Simulation summary

compound & symmetry & lab value & functional & theoretical E$_{g}$ (direct) [eV] & theoretical energy gap including spin-orbit interaction [eV] \\
\hline
Ca$_{4}$GeO$_{6}$ & R$\bar{3}$c & - & HSE06 & 5.48 & 5.31 \\
Li2ZnSnS4 & Pc & band gap = 2.87 eV (powder, diffuse reflectance) & HSE06 & 3.37 & 3.35 \\